First-principles data

Within PET-MAD-S 1.6 (machine-learned potential), BaZnAl2 (R-3m) is found to have an average volume per atom of 26 Å³/atom. Within PBEsol, Mo1 Zn2 Zr3 (Cmmm) is found to have an average volume per atom of 18 Å³/atom. In2 O12 W3 (Pbcn) was studied in HSE06, where its average volume per atom equals 19 Å³/atom. When it is measured, the volume is 18.38 Å³/atom (diffraction). Ba1 S6 Sn1 Sr4 (C2/m) was studied in HSE06, where its average volume per atom equals 28 Å³/atom. Within r2SCAN, Ag5 Ir1 Sc6 (Cmmm) is found to have an average volume per atom of 19 Å³/atom. Nb1 Si2 Ta2 (P4/mbm) was studied in r2SCAN, where its average volume per atom equals 16 Å³/atom. Within r2SCAN, Al6 Co2 Ni3 Pt1 (P2/m) is found to have an average volume per atom of 12 Å³/atom. Within r2SCAN, Au4 Y1 (C2/m) is found to have an average volume per atom of 19 Å³/atom. Fe1 Hf2 Ta1 (Fmmm) was studied in MACE-MPA-0 (machine-learned potential), where its average volume per atom equals 18 Å³/atom. Ba1 O1 Sb2 Sr3 (I4mm) was studied in PBEsol, where its average volume per atom equals 31 Å³/atom. Within r2SCAN, Cu1 In1 Se2 (I4̄2m) is found to have an average volume per atom of 27 Å³/atom. Measurements on Cu1 In1 Se2 (I-42d) find a volume of 24.24 Å³/atom (diffraction). ordered Hg₀.₇₅Zn₀.₂₅Te (Pc) was studied in Stillinger-Weber (force field), where its average volume per atom equals 32 Å³/atom. Within PBEsol, Cu6 Ge1 Zn5 (P2/m) is found to have an average volume per atom of 13 Å³/atom. Within PET-MAD-S 1.6 (machine-learned potential), Sc2Pd2Ga (Immm) is found to have an average volume per atom of 18 Å³/atom. Within PBEsol+D3, Cu4 Se2 Si1 Sn1 Te4 (Cm) is found to have an average volume per atom of 24 Å³/atom. Within PBEsol, C4 Ta2 W1 Zr1 (R3m) is found to have an average volume per atom of 11 Å³/atom. Ge2 Ni1 Y1 Zn1 (I4̄m2) was studied in r2SCAN, where its average volume per atom equals 17 Å³/atom. Be5 Mg1 Ni1 O8 (Immm) was studied in MACE-MPA-0+D3(BJ) (machine-learned potential) (remark: doubtful: it relaxed to a cell whose proportions differ from the given one's by over 8%), where its average volume per atom equals 7 Å³/atom. Within HSE06, H4 K2 Mg1 (I4/mmm) is found to have an average volume per atom of 16 Å³/atom. In the lab, it shows a volume of 15.82 Å³/atom (diffraction). Fe2 Ni4 Pt3 (C2/m) was studied in EAM (force field), where its average volume per atom equals 12 Å³/atom. Within r2SCAN, Mn2Ni3Cu (P4/mmm) is found to have an average volume per atom of 12 Å³/atom. Within HSE12s, Cu2 Ge1 Se3 (Cc) is found to have an average volume per atom of 22 Å³/atom. Experimentally, Cu2 Ge1 Se3 (Cc) has a volume of 21.48 Å³/atom (293 K, diffraction). Within r2SCAN, Ta1 Ti1 W2 (F4̄3m) is found to have an average volume per atom of 16 Å³/atom. Within HSE06, Ba2 Bi4 Ca1 Li4 Sr1 (C2/m) is found to have an average volume per atom of 30 Å³/atom.